Calculated properties

NiMnO₂F₂ (P2/c) | r2SCAN+U | bulk modulus: 155 GPa
Cu-Au-Hg compound CuAuHg (F4̄3m) | r2SCAN+rVV10 | bulk modulus: 104 GPa
InAl₂F₉ (indium aluminum fluoride) (P321) | r²SCAN | bulk modulus: 27 GPa
RuB (I41md) | r²SCAN | bulk modulus: 319 GPa; vs expt.: RuB (P-6m2): bulk modulus 261 GPa (powder)
Ga4GeS4 (I-4) | r2SCAN+rVV10 | bulk modulus: 47 GPa
r-boron nitride | r²SCAN | bulk modulus: 131 GPa; vs expt.: bulk modulus 33.4 GPa (rhombohedral, energy-dispersive XRD)
CsKAs (cesium potassium arsenide) (R3̄m) | r2SCAN+rVV10 | bulk modulus: 19 GPa
Al₃₂O₄₇ (aluminum oxide) (P1) | r²SCAN | bulk modulus: 250 GPa
Ba7HfZr6O21 (R-3) | r²SCAN | bulk modulus: 165 GPa
Be₂Ge₃O₈ (P2/m) | r²SCAN | bulk modulus: 203 GPa
HfNbCN (P4/mmm) | r²SCAN | bulk modulus: 292 GPa
CoAsTe (P2₁/c) | r2SCAN+rVV10 | bulk modulus: 118 GPa
Li₂Cu₅S₅ (lithium copper sulfide) (R3m) | r²SCAN | bulk modulus: 64 GPa
Li₇V₂O₆F₃ (C2/m) | r2SCAN+U | bulk modulus: 102 GPa
ordered Ta₀.₅Nb₀.₅Po₂Te (Amm2) | r2SCAN+rVV10 | bulk modulus: 41 GPa
Mg₄Ti₂Ta₃N₉ (magnesium titanium tantalum nitride) (C2/m) | r²SCAN | bulk modulus: 230 GPa
CdTe2 (Pnnm) | r2SCAN+rVV10 | bulk modulus: 45 GPa
AgBiSe₂ (silver bismuth diselenide) (Fd3̄m) | r2SCAN+rVV10 | bulk modulus: 66 GPa
ScHS (P6̄m2) | r²SCAN | bulk modulus: 112 GPa
CdBeTe₂ (cadmium beryllium telluride) (I4̄2d) | r2SCAN+rVV10 | bulk modulus: 51 GPa
MgAl₂Te₄ (magnesium aluminum telluride) (Amm2) | r2SCAN+rVV10 | bulk modulus: 33 GPa
Y₃Al₅Si (yttrium aluminum silicide) (P6̄2m) | GGA-PBEsol | bulk modulus: 74 GPa
SrMgZn2O4 (Pmn21) | r²SCAN | bulk modulus: 110 GPa
Ti-Ta compound TiTa (P4/nmm) | r²SCAN | bulk modulus: 137 GPa
Mg₃AlHfTi₃N₈ (R3̄m) | r²SCAN | bulk modulus: 231 GPa
LaLu2ScTe6 (Cmc21) | r²SCAN | bulk modulus: 37 GPa
ScHf₃N₄ (scandium hafnium nitride) (Pm3̄m) | r²SCAN | bulk modulus: 268 GPa
Sc₂ZrNbN₄ (scandium zirconium niobium nitride) (R3̄m) | r²SCAN | bulk modulus: 251 GPa
ScTaIr₂BiSb (I4̄) | r²SCAN | bulk modulus: 156 GPa
DyCo₂B₂ (dysprosium cobalt boride) (I4/mmm) | r²SCAN | bulk modulus: 157 GPa
CaCu₇O₈ (calcium copper oxide) (P4₂/m) | r2SCAN+U | bulk modulus: 165 GPa
Ni₂Cr₂Ge₂O₉ (P3̄c1) | r2SCAN+U | bulk modulus: 233 GPa